DFT results

Q: What does DFT-r2SCAN give for tetragonal CaMg4Ga2 (space group P4_2/mnm, no. 136)?
A: The cell volume per atom is 22.5 A^3/atom.

Task: estimate the DFT-r2SCAN result for hexagonal Mn5Ge3 (space group P6_3/mcm, no. 193).
Answer: cell volume per atom 14.1 A^3/atom

Task: estimate the r2SCAN+rVV10 result for C6O3N6 (space group P63/m).
Answer: cell volume per atom 13.7 A^3/atom

Q: What does r2SCAN+U give for alpha-MnSO4?
A: The cell volume per atom is 12.1 A^3/atom.
Measurements on MnSO4 (Cmcm) find a volume of 12.09 Å³/atom (diffraction).

Q: What does r2SCAN+rVV10 give for Ag2HgSnSe4 (space group Pmn21)?
A: The cell volume per atom is 27.6 A^3/atom.
In the lab, it shows a volume of 27.13 Å³/atom (diffraction).

Q: What does DFT-r2SCAN give for Hf3AlC2 MAX phase?
A: The cell volume per atom is 15.2 A^3/atom.

Q: What does DFT-PBEsol give for jagüéite (Cu2Pd3Se4)?
A: The cell volume per atom is 16.9 A^3/atom.

Task: estimate the DFT-r2SCAN result for orthorhombic ThCu3 (space group Cmcm, no. 63).
Answer: cell volume per atom 16.9 A^3/atom

Task: estimate the r2SCAN+U result for CeCrF6 (space group Fm-3m).
Answer: cell volume per atom 18.6 A^3/atom

Q: What does r2SCAN+rVV10 give for In3GaP4 (space group I-42m)?
A: The cell volume per atom is 24.0 A^3/atom.

Q: What does DFT-HSE06 give for tetragonal Sr3SiO5 (space group P4/ncc, no. 130)?
A: The cell volume per atom is 14.8 A^3/atom.
Experiment gives it a volume of 14.45 Å³/atom (diffraction).

Q: What does DFT-r2SCAN give for Ca2RuO4 (space group Pbca)?
A: The cell volume per atom is 12.7 A^3/atom.
In the lab, it shows a volume of 12.69 Å³/atom (diffraction).

Task: estimate the DFT-r2SCAN result for orthorhombic Pd2TlPb3 (space group Fmm2, no. 42).
Answer: cell volume per atom 23.3 A^3/atom

Task: estimate the DFT-r2SCAN result for NbGaGe (space group Cmcm).
Answer: cell volume per atom 16.3 A^3/atom

Task: estimate the r2SCAN+rVV10 result for orthorhombic HfBeB4 (space group Cmmm, no. 65).
Answer: cell volume per atom 8.4 A^3/atom

Task: estimate the DFT-r2SCAN result for hexagonal SrBi2O(BO3)2 (space group P6_3/m, no. 176).
Answer: cell volume per atom 13.0 A^3/atom

Task: estimate the r2SCAN+rVV10 result for monoclinic KNa2ErI6 (space group C2, no. 5).
Answer: cell volume per atom 39.3 A^3/atom

Q: What does DFT-PBEsol give for WMo (space group Cmmm)?
A: The cell volume per atom is 15.5 A^3/atom.

Task: estimate the DFT-r2SCAN result for cubic Ra3Ta4O12 (space group Im-3m, no. 229).
Answer: cell volume per atom 14.3 A^3/atom

Q: What does r2SCAN+rVV10 give for CuTeSe (space group P213)?
A: The cell volume per atom is 21.5 A^3/atom.

Task: estimate the DFT-r2SCAN result for CdI2-type ZrTe2.
Answer: cell volume per atom 32.5 A^3/atom

Q: What does r2SCANh give for triclinic Mg7CdZn24O32 (space group P1, no. 1)?
A: The cell volume per atom is 11.8 A^3/atom.

Task: estimate the B3LYP result for monoclinic LuIn7Ga24O48 (space group Cm, no. 8).
Answer: cell volume per atom 12.2 A^3/atom

Q: What does DFT-PBEsol give for orthorhombic Ba15PdHf16O48 (space group Imm2, no. 44)?
A: The cell volume per atom is 14.3 A^3/atom.

Task: estimate the DFT-r2SCAN result for monoclinic Cu2HgSiSe2S2 (space group C2, no. 5).
Answer: cell volume per atom 20.7 A^3/atom

Task: estimate the DFT-r2SCAN result for Hf7RuO16 (space group P1).
Answer: cell volume per atom 11.1 A^3/atom

Q: What does DFT-r2SCAN give for monoclinic LaGd7Mo12O48 (space group Cm, no. 8)?
A: The cell volume per atom is 17.5 A^3/atom.

Task: estimate the DFT-r2SCAN result for Rh3Ge7 (space group Im-3m).
Answer: cell volume per atom 16.4 A^3/atom

Task: estimate the DFT-PBEsol result for rhombohedral Sc5Hf3N8 (space group R-3m, no. 166).
Answer: cell volume per atom 11.2 A^3/atom

Task: estimate the DFT-r2SCAN result for K2AuSb (space group Cmcm).
Answer: cell volume per atom 34.0 A^3/atom

Q: What does DFT-r2SCAN give for hexagonal La2O3?
A: The cell volume per atom is 16.4 A^3/atom.
Experiment gives La2O3 (Ia-3) a volume of 18.62 Å³/atom (diffraction).

Q: What does DFT-r2SCAN give for Sr3Bi2O (space group Cmcm)?
A: The cell volume per atom is 31.1 A^3/atom.